FeCo4Al3 (space group Im-3m) | r2SCAN meta-GGA | largest atomic moment: 2.85 μB | magnetisation: 0.65 T | size of the spin polarisation at Fermi level: 98 % | lead of parallel spins over the best other order: 52 meV per magnetic atom
A15 Ta3Sn | r2SCAN+rVV10 | volume: 18.4 Å³ per atom [experiment: volume = 18.36 Å³/atom (diffraction)]
tetragonal Ag2MgGeSe4 (space group I-4) | HSE06 hybrid DFT | theoretical band gap: 1.58 eV
CaGa2Te4 (space group I422) | r2SCAN+rVV10 | bulk modulus: 32 GPa
Ag3Sn2Te4 (space group C2/c), (100) surface | r2SCAN+rVV10 | work function: 5.00 eV
orthorhombic K2CuVSe4 (space group Fddd), temperature: 300, doping: 20 | r2SCAN meta-GGA | complexity factor with 10²⁰ electrons per cm³ at 300 K: 1.5 | ratio of the best axis's peak power factor with electrons at 300 K to the worst axis's at that doping: 35.8 | complexity factor with 10²⁰ holes per cm³ at 300 K: 2.3 | ratio of the best axis's peak power factor with holes at 300 K to the worst axis's at that doping: 59.2
Bi3Al5O12 (space group Ia-3d) | HSE06 hybrid DFT | volume: 11.5 Å³ per atom
monoclinic Sr4Cu2O7 (space group P21/c) | r2SCAN meta-GGA | static permittivity: 14.6
C54 TiGe2 | r2SCAN meta-GGA | volume: 15.8 Å³ per atom [experiment: volume = 15.97 Å³/atom (diffraction)]
monoclinic Ba3HfSn12O16 (space group Pm), (1 0 -1) slab | r2SCAN meta-GGA | surface energy: 0.11 J/m²
LiHf2N3 (space group Immm) | r2SCAN meta-GGA | energy of formation: -1.78 eV per atom
orthorhombic TiPt2 (space group Immm) | r2SCAN meta-GGA | energy of formation: -0.94 eV per atom